Computed values

Formula & Symmetry & Case & lab value & Theory & Remark & Maximum zone-center phonon frequency (no LO-TO splitting) [cm⁻¹] \\
\hline
spinel Ga2ZnO4 & Fd-3m & +3% axial strain along [110] at fixed cross-section & unstrained Ga2ZnO4 (Fd-3m): highest zone-centre phonon = 706 cm⁻¹ (powder, Raman) & DFT (PBEsol) & without LO-TO splitting & 655 \\
monoclinic CoZr2Si2 & C2/m & -2% uniaxial deformation along [100] & - & DFT (PBEsol) & without LO-TO splitting & 429 \\
Sc3AuGa3Si2 & P-62m & - & - & DFT (PBEsol) & without LO-TO splitting & 316 \\
hexagonal AlKSi & P-6m2 & - & - & DFT (PBEsol) & without LO-TO splitting & 446 \\
tetragonal PdBaSiGe2 & I4mm & +2% (100) biaxial strain & - & r2SCAN meta-GGA & without LO-TO splitting & 260 \\
hexagonal AlB2N3 & P6_3mc & under an applied pressure of 8 GPa & - & DFT (PBEsol) & without LO-TO splitting & 1265 \\
orthorhombic ordered Mo0.25W0.75 & Immm & +1% (010) biaxial strain & - & PET-OMat-S (machine-learned potential) & without LO-TO splitting & 240 \\
tetragonal Ga2CuAsS2 & I-4m2 & -2% uniaxial deformation along [100] & - & r2SCAN meta-GGA & without LO-TO splitting & 355 \\
Y2VPO8 & I-4m2 & - & - & DFT (PBEsol) & without LO-TO splitting & 1011 \\
orthorhombic ZnBe2SSe2 & Cmc2_1 & - & - & HSE06 hybrid DFT & without LO-TO splitting & 542 \\
cubic CuS & F-43m & - & CuS (hexagonal covellite, P63/mmc): highest zone-centre phonon = 474.6 cm⁻¹ (powder, nanostructure, Raman spectroscopy) & r2SCAN meta-GGA & without LO-TO splitting & 274 \\
Mg2PbGeN4 & Pmn21 & - & - & PET-OMat-S (machine-learned potential) & without LO-TO splitting & 672 \\